First-principles data

compound, space group, case, theory, remark, result, measured
MnCo, P4/mmm, -1% biaxial strain in the (110) plane, DFT (PBEsol), -, calculated energy gap 0.00 eV, -
CaFe2PAs, #107, -, DFT (PBEsol), -, V/N 14.8 Å^3/atom, -
NaLaMoO5, P4/nmm, -, AM05, -, effective mass of electrons 6.65 m₀, -
cubic GaAs, -, +4.5% axial strain in the [110] direction, GFN1-xTB (tight binding), -, strain energy per atom 10.37 meV/atom; longitudinal stress in uniaxial tension (+) or compression (−) 2.988 GPa, -
RbLaGe2O6, P4/mmm, on the lattice of RbLaSn2O6, DFT (PBEsol), -, calculated energy gap 0.00 eV, -
defect chalcopyrite HgGa2S4, -, +0.5% (001) biaxial strain, GLLB-SC, -, calculated minimum direct band gap 2.963 eV, "unstrained HgGa2S4 (thiogallate, I-4): smallest direct gap 2.84 eV (300 K, optical)"
KAg2PS4, I-42m, +2% biaxial strain in the (100) plane, B3LYP, -, calculated energy gap 2.67 eV, "unstrained KAg2PS4 (I-42m): optical gap 2.92 eV (at an unstated temperature, from a Tauc plot)"
In5AlSb6, #156, -, DFT (PBEsol), -, heat of formation -0.07 eV/atom, -
KNaNb2O6, R3m, +3.6% shear strain between [0001] and [1-100], DFT (r2SCAN), -, calculated minimum direct band gap 2.615 eV, -
Ta5WN6, #8, -, PET-OMAD-S (machine-learned potential), -, heat of formation -1.15 eV/atom, -
WS3, #129, pressurized to 0.5 GPa, GFN1-xTB (tight binding), doubtful: it relaxed to a cell whose proportions differ from the given one's by over 8%, V/N 26.5 Å^3/atom, -
MgZn5O6, R3, +1% biaxial strain in the (0001) plane, vdW-DF-cx, -, effective mass of electrons 0.19 m₀, -
MgCd3Zn2Te6, #156, -2% (0001) biaxial strain, DFT (PBEsol), -, length of lattice vector a 4.383 Å; c 22.48 Å; ρ 5.585 g/cm³; average nearest-neighbor distance 2.708 Å; minimum distance from Cd to its nearest neighbors 2.763 Å; longest Cd–neighbour distance in the first coordination sphere 2.789 Å, -
Mn3Cu3CdAl5, #99, -, MACE-MPA-0 (machine-learned potential), -, wavenumber of the lowest-lying optical phonon at the Brillouin zone centre (negative if imaginary) 56.74 cm-1, -
Zn2PbO4, #227, -, SevenNet-0+D3(BJ) (machine-learned potential), -, V/N 12.6 Å^3/atom, -
Pb2HfSnO6, #107, pressurized to 4 GPa, DFT (PBEsol), -, calculated energy gap 2.34 eV, -
Hf3VAlSi3, Pm, +2.4% uniaxial strain along [010], PET-OMat-S (machine-learned potential), -, V/N 16.8 Å^3/atom, -
cubic SrRuO3, #221, -, DFT (PBEsol), -, ρ 6.564 g/cm³; average nearest-neighbor distance 2.118 Å; length of lattice vector a 3.912 Å; smallest separation between any ruthenium atom and another atom 1.956 Å, "SrRuO3 (orthorhombic, Pnma): density 6.484 g/cm³"
RbLiTa2O6, #155, -, DFT (PBEsol), -, effective mass of electrons 0.46 m₀, -
Sn2Si5Ge7, #44, "Imm2 configuration, 43% heteroatomic pairs", DFT (PBEsol), -, ΔE relative to the Imm2 ordered structure (29% unlike pairs) 0.624 meV/atom, -
PbAlGeH, #156, -, DFT (r2SCAN), -, density of states N(E) averaged over approximately E_F ± 0.2 eV 0.090 states/eV per atom, -
Rb3Fe2F9, P63/mmc, -, PBE+U, -, largest atomic spin magnetic moment 4.390 μ_B, -
Mg2CdZnS4, P4/mmm, -, SevenNet-l3i5 (machine-learned potential), -, elastic tensor component C44 38.66 GPa; Poisson's ratio (Voigt–Reuss–Hill average) 0.300; polycrystalline longitudinal elastic wave velocity v_l 5.538 km/s; transverse sound velocity v_t of the polycrystalline aggregate 2.963 km/s; Debye temperature Θ_D from the average sound velocity 372.1 K, -
Ni4AgCuBi2, #6, -, PET-OMat-S (machine-learned potential), doubtful: it relaxed to a cell whose proportions differ from the given one's by over 8%, V/N 16.4 Å^3/atom, -